Simulation summary

r²SCAN+D4 run on ZnBe3STeSe2 in Cm finished: V/N = 18.9 Å3/atom
LDA run on Cs2NO8I in I-4m2 finished: V/N = 18.0 Å3/atom
PET-OMat-S+D3(BJ) (machine-learned potential) run on YLaCl6 in P-6 finished: V/N = 24.6 Å3/atom
PBE run on Si2CGe in R3m finished: V/N = 15.3 Å3/atom
r2SCAN run on ordered Sn0.5Si0.5O2 in P2 finished: V/N = 15.6 Å3/atom
MACE-MPA-0 (machine-learned potential) run on ordered AlP0.25As0.75 in I-42m finished: V/N = 22.7 Å3/atom
WC run on NiCoSi2 in Pmn21 finished: V/N = 11.7 Å3/atom
PET-OMAD-S (machine-learned potential) run on PbTl3 in P63/mmc finished: V/N = 28.9 Å3/atom
optB86b-vdW run on WSTe in R3m finished: V/N = 21.2 Å3/atom
r2SCAN run on PbSb2O6-type CaSb2O6 in P-31m finished: V/N = 13.4 Å3/atom; vs measured: volume 13.27 Å³/atom (294 K, diffraction)
PBE run on InSc5N6 in C2/m finished: V/N = 11.8 Å3/atom
WC run on PdS2 in Pbca finished: V/N = 17.7 Å3/atom; vs measured: volume 18.99 Å³/atom (diffraction)
Stillinger-Weber (force field) run on Cd4ZnHgTe6 in Pm finished: V/N = 32.9 Å3/atom
PBEsol run on GdNaSSe in R3m finished: V/N = 24.0 Å3/atom
PBE+D3(BJ) run on BiSb3SeTe5 in Cm finished: V/N = 31.1 Å3/atom
PET-MAD-S 1.6 (machine-learned potential) run on Mg2Na2SbAs in Pmma finished: V/N = 25.0 Å3/atom
PET-OMat-S (machine-learned potential) run on TiW2NiGe8 in Pm finished: V/N = 16.3 Å3/atom
PBE run on rutile HfO2 in P42/mnm finished: V/N = 12.5 Å3/atom; vs measured: HfO2 (P21/c): volume 11.53 Å³/atom (diffraction)
PBE run on c-Si finished: V/N = 20.4 Å3/atom; vs measured: volume 20.02 Å³/atom (diffraction)
PBE run on ordered GaAs0.5Sb0.5 in P3m1 finished: V/N = 26.9 Å3/atom
PET-OMat-S (machine-learned potential) run on GaInS3 in R3c finished: V/N = 20.8 Å3/atom
AM05 run on ordered Hf0.5Zr0.5 in P-6m2 finished: V/N = 22.1 Å3/atom
PET-MAD-S 1.6+D3(BJ) (machine-learned potential) run on CdCl2 in R-3m finished: V/N = 24.7 Å3/atom; vs measured: volume 24.94 Å³/atom (diffraction)
PBEsol run on ordered Hf0.5Ti0.5O2 in Pmc21 finished: V/N = 18.4 Å3/atom
Stillinger-Weber (force field) run on Cd3S2Se in I-4m2 finished: V/N = 25.8 Å3/atom
PBEsol run on NbZr in P21/m finished: V/N = 19.6 Å3/atom
PET-OMat-S (machine-learned potential) run on HgZnCs4Cl8 in Pm finished: V/N = 38.9 Å3/atom
PET-MAD-S 1.6 (machine-learned potential) run on SiO2 in I41/amd finished: V/N = 8.5 Å3/atom; vs measured: SiO2 (P3121): volume 12.56 Å³/atom (diffraction)
PBEsol run on ordered Mg2Si0.5Ge0.5 in R-3m finished: V/N = 21.3 Å3/atom
r2SCAN run on Au2In2SnSb in Amm2 finished: V/N = 24.9 Å3/atom
PBE run on In5Mg in P-62m finished: V/N = 26.5 Å3/atom
PET-MAD-S 1.6+D3(BJ) (machine-learned potential) run on Mg4SSeTe2 in Pmm2 finished: V/N = 28.3 Å3/atom